NaTl-type GaLi, neutral V_Li, 32-atom host supercell, Li-rich regime by MS2 (remark: doubtful) -> E_f 0.0 eV
HfTaNb4N6 [Pm], P substituting for N (next to 1 Hf, 3 Nb and 2 Ta), 1 in 12 by PBEsol -> substitution energy E_sub 3.5 eV
MoSi2-type Ni2Ta(110) surface, 6.7 Å thick film by EAM (force field) -> surface energy γ 1.9 J m-2
Nb2Hf3C2N3 [Imm2, orthorhombic] by PBEsol -> average volume per atom 11 A^3/atom
wurtzite SiGe(11-20) surface [P63mc, hexagonal], 7.8-Å-thick slab passivated with hydrogen by HSE06 -> calculated band gap 2.4 eV; vs expt.: Si0.5Ge0.5 (alloy, amorphous): optical gap 1.45 eV (film, hydrogenated a-Si,Ge:H, about 50 at.% Ge, glow discharge, Tauc plot)
Pb3STe2 [I4/mmm, tetragonal] by PBEsol -> calculated band gap 0.2 eV
NbYN2S(11-20) surface [P-6m2, hexagonal], 7.3 Å thick film by revPBE (remark: doubtful: it includes the strain energy of another functional's geometry) -> surface energy γ 0.5 J m-2
AlInPAs [Pm] by PBE -> average volume per atom 25 A^3/atom
BiSbSe3 [R3m, rhombohedral], sheet, number of layers: 1 by GLLB-SC -> calculated Eg^dir 1.715 eV
Sc2TaNbO8 [C222] by MACE-MPA-0 (machine-learned potential) -> E_form -3.3 eV/atom
zinc sulfide [I-4m2, tetragonal], neutral V_S, biaxially strained by -1.2% in the (001) plane, supercell of 32 atoms, sulfur-rich by AM05 (remark: doubtful: it includes the strain energy of another functional's geometry) -> E_f 4.0 eV
Tl3Cl2I(11-20) surface [P-6m2, hexagonal], 4.6 Å thick film by PBE -> calculated Eg^dir 2.966 eV
Al2Ga2GeO8(001) surface [C2/m, monoclinic], 7.6 Å thick film by r2SCAN -> ionization potential (IP) 7.0 eV
TiZr2HfN4 [P4/mmm, tetragonal] by PET-MAD-S 1.6 (machine-learned potential) -> E_form -1.9 eV/atom
NiPdGe [P4/nmm, tetragonal], neutral V_Pd, 24 atoms/cell by PBE -> average DOS within approximately ±0.4 eV of the Fermi level 0.246 states/eV per atom
GeBi2Sb2Te7 [P3m1, trigonal] by LDA -> calculated largest Eg near the Fermi energy 0.257 eV, calculated highest occupied to lowest unoccupied eigenvalue gap 0.257 eV
orthorhombic tin monosulfide(010) surface [Pnma, orthorhombic], 4.0 Å thick film by HSE06@PBE -> electron affinity 3.6 eV; vs expt.: SnS (Pnma): electron affinity 3.65 eV (single crystal, 300 K, XPS and IPES)
InGa2As3 [Cmc21], (110) surface, 12.0 Å film by PBEsol -> calculated Eg^dir 0.923 eV
vacancy-ordered double perovskite cesium hexachlorotitanate(111) surface, 11.8 Å thick film by HSE06 -> ionization potential (IP) 7.6 eV
zinc-blende BP [F-43m], (110) surface, 16.0 Å film by r2SCAN -> average nearest-neighbor distance ⟨dNN⟩ 1.941 Å, z_max − z_min of the slab's atomic positions 14.70 Å, shortest interatomic distance 1.889 Å
MoWS4 [P-6m2, hexagonal], As_S (next to 3 W), on 1 of 16 sublattice sites by LDA -> calculated largest Eg near the Fermi energy 0.363 eV, calculated highest occupied to lowest unoccupied eigenvalue gap 0.000 eV; vs expt.: undoped MoWS4 (alloy, P63/mmc): band gap 1.4 eV (photoluminescence at ambient conditions)
aluminum carbide [C2/m, monoclinic], Pb_Al (site 1 of 2), (11-20)-oriented, in-plane biaxial strain of +1.2%, 1 of 16 sites doped by AM05 (remark: doubtful: it includes the strain energy of another functional's geometry) -> substitution energy E_sub 5.2 eV
Zn3CdSe4 [P-43m] by PBE -> calculated band gap 0.9 eV; vs expt.: Zn3CdSe4 (alloy, F-43m): band gap 2.46 eV (film, 15 K, photoluminescence)
Ni7Pt5Fe3Mn [P2, monoclinic] by PET-OMat-S (machine-learned potential) -> average volume per atom 13 A^3/atom
Pb2Mg(11-20) surface [P-6m2, hexagonal], 6.9 Å thick film by EAM (force field) -> surface energy γ 0.4 J m-2
CsCNS(100) surface [Pnma, orthorhombic], 4.0 Å thick film by rev-vdW-DF2 -> calculated Eg^dir 3.918 eV
ZnMg3O4 [Pm-3m, cubic], neutral Mg_Zn, 32-atom supercell, referenced to the pure elements by MACE-MPA-0+D3(BJ) (machine-learned potential) -> E_f -2.9 eV
WTiZrHf2N5 [Imm2, orthorhombic] by PBEsol -> E_form -1.6 eV/atom
hcp palladium(0001) surface [P63/mmc, hexagonal], 13.7 Å thick film by PBEsol -> WF 5.4 eV; vs expt.: Pd (fcc, Fm-3m): work function 5.12 eV
Al4P2S3 [P-6m2, hexagonal] by PBE -> a-axis lattice constant 7.542 Å, lattice parameter c 3.485 Å, mass density 2.573 g/cm^3, average nearest-neighbor distance ⟨dNN⟩ 2.408 Å, shortest interatomic distance 2.367 Å
MoWTe3Se, sheet by rev-vdW-DF2 (remark: doubtful: it includes the strain energy of another functional's geometry) -> enthalpy of mixing from the two-dimensional end members WMoSe4 and WMoTe4 of the same structure type 13.20 meV atom⁻¹
CuPt-ordered AlInP2 [R3m, rhombohedral], Si_Al, on 1 of 7 sublattice sites by PBE (remark: doubtful) -> net spin magnetic moment per cell 0.254 Bohr magnetons, highest spin moment of any atom 0.018 Bohr magnetons